PBEsol predicts that HfNbC₂ (P4/nmm, No. 129) (SL with (m, n) = (2, 2)) (remark: doubtful: the k-mesh, or the interpolation on it, may be too coarse) has a bulk resistivity at room temperature of 34.4 micro-ohm cm.
PBEsol predicts that C15 TaV₂ (pressure: 2 GPa) has a bulk resistivity at room temperature of 83.5 micro-ohm cm.
r2SCAN gives purple plague (AuAl2) (Fm-3m) (+1.6% biaxial strain in the (110) plane) a bulk resistivity at room temperature of 6.4 micro-ohm cm. As measured, unstrained AuAl2 (Fm-3m) has a resistivity of 8 μΩ cm (295 K, quoted from Jan et al.).
PBEsol gives cubic TaC a bulk resistivity at room temperature of 15.1 micro-ohm cm. Experimentally, it has a resistivity of 30 μΩ cm (NaCl type).
r2SCAN gives fcc Li a bulk resistivity at room temperature of 8.9 micro-ohm cm. Experimentally, Li (Im-3m) has a resistivity of 9.28 μΩ cm (polycrystal, 293 K, handbook value).
PBEsol predicts that ordered In₀.₅Al₀.₅P (R3̄m, No. 166) (at the lattice parameters of InGaP₂) has a bulk resistivity at room temperature of 51.3 micro-ohm cm.
PBEsol predicts that TaW2 (I4/mmm) has a bulk resistivity at room temperature of 3.6 micro-ohm cm.
r2SCAN predicts that TaMo2CN2 (P3m1) has a bulk resistivity at room temperature of 33.8 micro-ohm cm.